monoclinic ordered InP0.375As0.625 (Pm), ordered, space group Pm, 33% unlike pairs by DFT-LDA (remark: doubtful: it includes the strain energy of another functional's geometry) => formation energy -0.20 eV/atom
monoclinic HfPtSe4 (P2/m) by PET-OMAD-S+D3(BJ) (machine-learned potential) (remark: without LO-TO splitting) => highest zone-center phonon 232 cm-1
monoclinic ordered Sn0.25Ge0.75O2 (C2/m) by DFT (PBEsol) => electron effective mass 0.23 m_e
ScGa2AlN4 (P-42m), -1% biaxial strain in the (001) plane by DFT (PBEsol) => electron effective mass 0.27 m_e
hexagonal ZnSnN2 (P-6m2) by PBEsol+D3+SOC => density of states within about 0.2 eV of the Fermi level 0.264 states/eV per atom
SrSnS2 (P21/c) by PBE+D3 => theoretical smallest direct gap 1.241 eV
body-centered cubic K by PET-OMat-S (machine-learned potential) => volume 72.9 Å³/atom [experimental value: volume = 71.77 Å³/atom (66 K, diffraction)]
monoclinic ordered In0.5Al1.5O3 (Cm), -0.8% equibiaxial strain in (001) by DFT (PBEsol) => electron effective mass 0.32 m_e